Computed values

When Mo4SSe5Te2 in Pm is calculated with PBE+D3(BJ), the computed smallest direct gap is 1.006 eV.

When GaIn6P5As2 in I4mm (under biaxial strain of +1.6% in the (001) plane) is calculated with r²SCAN, the energy relative to the unstrained cell is 3.353 meV/atom and the mean in-plane stress, positive in tension is 1.676 GPa.

When rock salt YbSe ((001) in-plane biaxial strain of +3%, no out-of-plane cell relaxation) is calculated with GGA-PBEsol, the static permittivity is 13.5.

We ran GGA-PBE on WPt intermetallic in P4/mmm (-4.5% uniaxial deformation along [110], cell otherwise fixed) (remark: without LO-TO splitting) and found that its top optical phonon is 181 cm-1.

When unstrained H2CdO2 (Cm) is measured, the volume is 9.85 Å³/atom (diffraction). When H2CdO2 in P-3m1 (-0.5% uniaxial strain along [0001]) is calculated with LDA, the volume is 9.0 Å³/atom.

We ran GGA-PBEsol on K3ClI2 in P-3m1 (under biaxial strain of +1.2% in the (11-20) plane) and found that its static permittivity is 5.8.

We ran WC on Cu2PdH2 in I4/mmm and found that its density of states within about 0.2 eV of the Fermi level is 0.232 states/eV per atom.

When CoPtCu2 intermetallic in P4mm is calculated with SCAN, the density of states within about 0.2 eV of the Fermi level is 0.520 states/eV per atom, the mean Fermi velocity is 4.374 10⁵ m/s, the spin polarisation near the Fermi level is -36.61 % and the largest spin moment on one atom is 1.984 μB.

When ReTiS3Se in P3m1 ((0001) in-plane biaxial strain of -3%, no out-of-plane cell relaxation) is calculated with PBE+D3(BJ) (remark: doubtful), the density of states within about 0.4 eV of the Fermi level is 0.618 states/eV per atom and the spin polarisation near the Fermi level is 4.36 %.

We ran GGA-PBEsol on WMoSi4 (tungsten molybdenum silicide) in P2 (under biaxial strain of -3% in the (001) plane) and found that its mean in-plane stress, positive in tension is -15.91 GPa.

We ran GGA-PBE on VCd2Ge in P4/mmm and found that its net moment is 0.55 μB/atom.

When BaTiO3 (tetragonal, P4mm) at ambient pressure is measured, the band gap is 3.2 eV (approximate). We ran GGA-PBEsol on BaTiO3 (barium titanium oxide) in Amm2 (6 GPa) and found that its computed band gap is 1.88 eV.

When Sr2ZrRuO6 (strontium zirconium ruthenium oxide) in P4/mcc is calculated with GGA-PBE, the volume is 13.3 Å³/atom.

When YScBN3 in P3m1 is calculated with AM05, the computed band gap is 0.00 eV.

When Al2PAs in R3m (under biaxial strain of +1% in the (0001) plane) is calculated with GFN1-xTB (tight binding), the energy relative to the unstrained cell is 1.893 meV/atom and the mean in-plane stress, positive in tension is 1.392 GPa.

When NaCl-type TmN (sheared by +2.4% between the [001] and [110] axes) is calculated with MACE-MPA-0 (machine-learned potential), the energy relative to the unstrained cell is 3.336 meV/atom and the shear stress is 3.224 GPa.

We ran GGA-PBE on Rb2PtF6 (rubidium platinum fluoride) in P-3m1 (sheared by +0.75% between the [11-20] and [1-100] axes) and found that its static permittivity is 7.5.

When Sn3CGe2 in P3m1 is calculated with GGA-PBE, the shear modulus (Hill average) is 31.24 GPa, the Young's modulus (Hill average) is 78.99 GPa, the elastic constant C11 is 95.57 GPa, the elastic constant C12 is 36.67 GPa, the elastic constant C13 is 29.20 GPa and the elastic constant C33 is 122.2 GPa.

We ran LAK on NaIrSi3 (sodium iridium silicide) in I4mm (remark: doubtful: it includes the strain energy of another functional's geometry) and found that its energy of formation is -0.24 eV/atom.

We ran SevenNet-0 (machine-learned potential) on BiTaO4 (bismuth tantalum oxide) in I41/amd and found that its energy of formation is -2.16 eV/atom.

We ran r²SCAN on CsCdBr3 in P63/mmc (remark: doubtful) and found that its hole mass (harmonic mean over directions) is 1.068 m_e.

We ran r2SCAN+rVV10 on SrPbTi2O6 (strontium lead titanium oxide) in Fm-3m and found that its Poisson's ratio (Hill average) is 0.255, its longitudinal speed of sound in a polycrystal is 7.181 km/s, its transverse speed of sound in a polycrystal is 4.119 km/s and its elastic Debye temperature is 594.7 K.

We ran GGA-PBE on AuCu3Sn4 intermetallic in P2/m (under biaxial strain of +0.8% in the (001) plane) and found that its volume is 20.6 Å³/atom.

We ran LDA on ZnPbSSe in P3m1 (-1.5% [0001] uniaxial strain) and found that its lowest optical phonon at the zone centre (negative if imaginary) is 15.01 cm⁻¹.